Calculated properties

As measured, unstrained GaPO4 (C2221) has a volume of 13.89 Å³/atom (diffraction). SevenNet-0 (machine-learned potential) predicts that gallium orthophosphate (space group C2221, No. 20) (ε_[010] = -0.8%, uniaxial) has a V/N of 15 Å³ per atom.

MACE-MPA-0 (machine-learned potential) predicts that Ge2MgO6Zn (space group Cm, No. 8) has a V/N of 11 Å³ per atom.

Experimentally, unstrained BaZrO3 (Pm-3m) has a volume of 14.73 Å³/atom (diffraction). DFT-PBE predicts that cubic perovskite BZO (+2% biaxial strain parallel to (111)) has a V/N of 16 Å³ per atom.

In the lab, unstrained SiO2 (C2221) shows a volume of 15.08 Å³/atom (diffraction). DFT-PBE predicts that orthorhombic tridymite (silicon dioxide) (space group C2221, No. 20) (ε_[100] = +1%, uniaxial) has a V/N of 16 Å³ per atom.

In experiments on unstrained NbC (Fm-3m), the volume is 11.16 Å³/atom (diffraction). MEAM (force field) predicts that rock-salt NbC (space group Fm-3m) (-0.8% biaxial strain in the (001) plane) has a V/N of 12 Å³ per atom.

PET-OMAD-S+D3(BJ) (machine-learned potential) predicts that Sc2SeTe2 (space group R3m, No. 160) has a V/N of 25 Å³ per atom.

PET-OMat-S (machine-learned potential) predicts that VHfTaC3 (space group P-3m1) (+0.8% uniaxial strain along [0001]) has a V/N of 11 Å³ per atom.

PBE+U predicts that GdPt2Sn2 (space group P4/nmm, No. 129) has a V/N of 22 Å³ per atom.

DFT-r2SCAN gives Al3As2InP2 (space group Pmm2, No. 25) (pressurized to 1.5 GPa) a V/N of 22 Å³ per atom.

MACE-MPA-0 (machine-learned potential) predicts that C4Hf3Nb (space group R-3m, No. 166) has a V/N of 12 Å³ per atom.

DFT-PBEsol gives Hf2MoN3 (space group P-3m1) a V/N of 11 Å³ per atom.

rVV10 predicts that CsF4LiZn (space group P4/mmm, No. 123) has a V/N of 16 Å³ per atom.